With PET-MAD-S 1.6 (machine-learned potential), we obtain for rock-salt zinc oxide (-0.75% uniaxial deformation along [001]) a V/N of 9.7 Å3/atom. Measurements on unstrained ZnO (P63mc) find a volume of 11.90 Å³/atom (298 K, diffraction). With HSE06+D3(BJ), we obtain for Y2OS2 in Cmc21 a calculated min. direct gap of 3.461 eV, an isotropic shear modulus μ (Hill approximation) of 50.62 GPa, an E_VRH of 130.7 GPa, a polycrystalline Poisson's ratio ν (Hill average) of 0.291, a polycrystalline longitudinal elastic wave velocity vl of 6.125 km s⁻¹ and a transverse elastic wave velocity in the polycrystal of 3.327 km s⁻¹. Calculations on Cu2Ga3 in P-3m1 with r²SCAN yield a V/N of 14.9 Å3/atom. With r2SCAN+rVV10, we obtain for Ca2MnO3 in Immm, no. 71 a total magnetic moment per atom of 0.00 μ_B/atom. With r2SCAN+rVV10, we obtain for Sr2TeI2 in P-3m1, no. 164 ((0001)-plane biaxial strain: +2%, cell clamped out of plane) an elastic strain energy of 4.527 meV atom⁻¹ and an average in-plane normal stress (+ tensile, − compressive) of 0.875 GPa. With r²SCAN, we obtain for Rb2PdH6 in Fm-3m, no. 225 (+1.6% uniaxial deformation along [110]) a softest optical mode frequency at q = 0 (negative if unstable) of 74.26 cm-1, a mean electronic dielectric constant ε∞ of 2.650 and a long-wavelength refractive index n∞ averaged over polarisation directions of 1.628. With HSE, we obtain for TiNiGa in P-62m, no. 189 ((10-10) biaxial strain, ε = +1%) a V/N of 13.8 Å3/atom. In experiments on unstrained TiNiGa (P-62m), the volume is 14.08 Å³/atom (diffraction). Calculations on Ga2Te3 in R-3m with rVV10 yield an average DOS within approximately ±0.2 eV of the Fermi level of 0.420 states/eV per atom. Calculations on TaPt in Pmma, no. 51 (-2% uniaxial deformation along [001]) with HSE yield a softest optical mode frequency at q = 0 (negative if unstable) of 49.95 cm-1. Calculations on Hf2Ti2Ru in R-3m (on the lattice of Ti2Nb2Ru) with HSE yield a softest optical mode frequency at q = 0 (negative if unstable) of 116.6 cm-1. With GGA-PBEsol, we obtain for LaInSe3 in Pnma, no. 62 a harmonic mean of the directional hole effective masses of 0.347 mₑ, an isotropic shear modulus μ (Hill approximation) of 20.76 GPa, an E_VRH of 55.53 GPa, a polycrystalline Poisson's ratio ν (Hill average) of 0.338 and a polycrystalline longitudinal elastic wave velocity vl of 3.663 km s⁻¹. Calculations on Ta5Ru in P4/mmm, no. 123 with DFT-LDA yield an average DOS within approximately ±0.2 eV of the Fermi level of 0.730 states/eV per atom. With HSE, we obtain for GeTiO4 in Cc, no. 9 a calculated bandgap of 6.04 eV. With r²SCAN, we obtain for CaSiP2O8 in C2/m, no. 12 an E_f of -2.79 eV/atom. Calculations on NbWHfC3 in P3m1 with RPA@r2SCAN yield an E_f of 0.07 eV/atom. With HSE, we obtain for CaAg2Ga4 in I4/mmm, no. 139 a softest optical mode frequency at q = 0 (negative if unstable) of -60.19 cm-1. Calculations on FeB-type titanium monosilicide in Pnma, no. 62 ((001) biaxial strain, ε = -0.5%) with GGA-PBEsol (remark: without LO-TO splitting) yield a maximum zone-center phonon frequency (no LO-TO splitting) of 472 cm-1. Calculations on Fe6Al3VSi2 in Cmmm, no. 65 with GGA-PBEsol yield an E_f of -0.55 eV/atom. With BEEF-vdW, we obtain for Mg2AgZn2Hg in C2/m, no. 12 ((001)-plane biaxial strain: +2.25%, cell clamped out of plane) an average DOS within approximately ±0.2 eV of the Fermi level of 0.315 states/eV per atom and an average in-plane normal stress (+ tensile, − compressive) of 2.721 GPa. Calculations on ZrO2 in C2/m with HSE yield a calculated bandgap of 6.03 eV. In the lab, ZrO2 (phase not stated) shows a band gap of 5.6 eV (nominal reported gap). Calculations on Cu2HgSnS4 in I-42m, no. 121 ((001) biaxial strain, ε = -1.5%) with r²SCAN yield a lattice strain perpendicular to the (001) planes of 2.034 %. Calculations on molybdenum dinitride in P63/mmc, no. 194 (external pressure of 5 GPa) with HSE yield a calculated bandgap of 1.65 eV. With r²SCAN, we obtain for NaTbO2 in I41/amd, no. 141 ((001) biaxial strain, ε = +1%) a softest optical mode frequency at q = 0 (negative if unstable) of 90.25 cm-1. Calculations on Sn4PbGeSi2 in Cm (+1.5% biaxial strain in the (001) plane) with GGA-PBEsol yield a V/N of 30.1 Å3/atom.